First-principles data

MgZn4S3Se2 in R3m, (0001) plane strained biaxially by -1.6%
functional: vdW-DF-cx
atomic volume: 21.6 Å^3/atom

MoReSe4, sheet, +1% biaxial strain in its plane
functional: DFT-PBEsol
WF: 4.34 eV

GaAl2PAs2 in I-4m2, (001) plane strained biaxially by +1%
functional: GFN1-xTB (tight binding)
remark: without LO-TO splitting
maximum zone-center phonon frequency (no LO-TO splitting): 383 cm⁻¹

In2Ga3AlN6 in Pm, (001) plane strained biaxially by -0.75%
functional: DFT-PBE
elastic strain energy: 1.672 meV/atom
half-trace of the in-plane stress tensor (compression negative): -2.618 GPa

BaSrTiZrO6 in F-43m, (001) in-plane biaxial strain of -2.4%, no out-of-plane cell relaxation
functional: DFT-PBEsol
elastic strain energy: 22.33 meV/atom
half-trace of the in-plane stress tensor (compression negative): -11.85 GPa

InNi3F7 in Imma
functional: PBE+U
net spin moment: 0.00 μ_B/atom

SiMoTa2O8 in P-4m2
functional: DFT-PBEsol
calculated band-gap energy: 0.00 eV

Ge2Si3C5 in Cm
functional: PET-OMat-S (machine-learned potential)
atomic volume: 11.1 Å^3/atom

In4Te2SeS in Fmm2
functional: DFT-PBEsol
a-axis length: 6.881 Å
b-axis lattice constant: 11.38 Å
lattice parameter c: 11.49 Å
crystallographic density Dx: 6.093 g/cm³
mean nearest-neighbour distance: 2.822 Å
shortest Se–X distance (X in the first shell): 2.637 Å

rosiaite (PbSb2O6)
functional: PET-OMat-S (machine-learned potential)
atomic volume: 15.3 Å^3/atom
experimental value: volume = 14.49 Å³/atom (diffraction)

Mn2OS in P21/m
functional: mBJ
max. atomic spin moment ms: 4.276 μB

In2Ga2AlP5 in C2, chemically ordered, Imm2
functional: DFT (r2SCAN)
a-axis length: 5.623 Å
b-axis lattice constant: 28.32 Å
lattice parameter c: 3.974 Å
crystallographic density Dx: 4.086 g/cm³
mean nearest-neighbour distance: 2.412 Å

diamond-cubic Ge
functional: DFT (r2SCAN)
remark: without LO-TO splitting
maximum zone-center phonon frequency (no LO-TO splitting): 296 cm⁻¹
experimental value: highest zone-centre phonon = 300.7 cm⁻¹ (diamond, single crystal, 298 K, Raman scattering)

CoNiF4 in P21/c, -2.25% uniaxial strain along [010]
functional: DFT-PBEsol
max. atomic spin moment ms: 2.603 μB
elastic strain energy: 0.945 meV/atom
uniaxial tensile stress (negative in compression): -0.996 GPa

SnPb3C2Ge2 in P3m1
functional: optB88-vdW
calculated band-gap energy: 0.00 eV

Pb3Nb2SnO9 in Cm
functional: DFT (r2SCAN)
ΔEf: -2.06 eV per atom

Li4SiCO6 in C2
functional: WC
remark: doubtful: it relaxed to a cell whose proportions differ from the given one's by over 8%
conduction-band effective mass: 0.65 m_0

SnSe2, 2D form, +1.2% in-plane biaxial strain
functional: DFT-PBE
conduction band minimum below the vacuum level: 5.32 eV

Si3Ge2Sn in Imm2, under uniaxial strain of -0.8% in the [100] direction
functional: PBE0
remark: doubtful: the step to a band edge, which was taken from another method's bands, may not hold here
calculated lowest direct bandgap: 1.615 eV

HfTiN2 in C2/m, (001) plane strained biaxially by +1.6%
functional: DFT (r2SCAN)
longest Ti bond length in the first coordination shell: 2.269 Å
perpendicular strain ε⊥ along the (001) normal: -1.002 %

PtMnSb in I-4m2
functional: MACE-MPA-0 (machine-learned potential)
remark: not the ground state; doubtful
compression modulus: 112 GPa

Hf3Ti3CN5 in P2/m
functional: PET-MAD-S 1.6 (machine-learned potential)
atomic volume: 10.8 Å^3/atom

CuCNSe in R3m
functional: MACE-MPA-0 (machine-learned potential)
ΔEf: 0.17 eV per atom

K3SbO3 in I-43m
functional: DFT-PBEsol
crystallographic density Dx: 3.211 g/cm³
mean nearest-neighbour distance: 2.267 Å
a-axis length: 10.59 Å
avg. NN distance at the K site (5 neighbors): 2.748 Å